compound, symmetry, case, functional, remark, V/N [Å³ per atom], measured
Ni3Co3Fe2, Fmmm, -, PET-OMat-S (machine-learned potential), -, 11.0, -
GaInPSb, Pmm2, -2.4% isotropic strain within the (001) plane, CHGNet 0.3.0 (machine-learned potential), doubtful: it relaxed to a cell whose proportions differ from the given one's by over 8%, 26.9, -
ZnMgO2, P-4m2, +1.2% isotropic strain within the (001) plane, rigid-ion Morse (force field), -, 11.9, -
As3N5, Imm2, -1.2% isotropic strain within the (100) plane, SevenNet-0 (machine-learned potential), -, 11.7, -
Pb4Pt, P4/nbm, -, PBE, -, 28.9, volume 26.55 Å³/atom (diffraction)
TiSnPb2O6, P4mm, -, PBEsol, -, 13.2, -
alpha-cristobalite silica, P4_12_12, -, Vashishta (force field), -, 13.5, "volume 14.27 Å³/atom (296 K, diffraction)"
InGa2AlO6, R3, -0.5% biaxial strain in the (0001) plane, PBE, -, 10.4, -
Al4PSb3, Pmm2, +2% isotropic strain within the (001) plane, PBEsol, -, 27.3, -
SnTiBiLiO6, R3, +0.75% uniaxial deformation along [11-20], PBEsol, -, 11.9, -
FeCoLa2O6, Fm-3m, -, PBE, -, 11.6, -
strontium aluminum tantalate, P4/mmm, +1% isotropic strain within the (001) plane, SevenNet-l3i5 (machine-learned potential), -, 12.5, -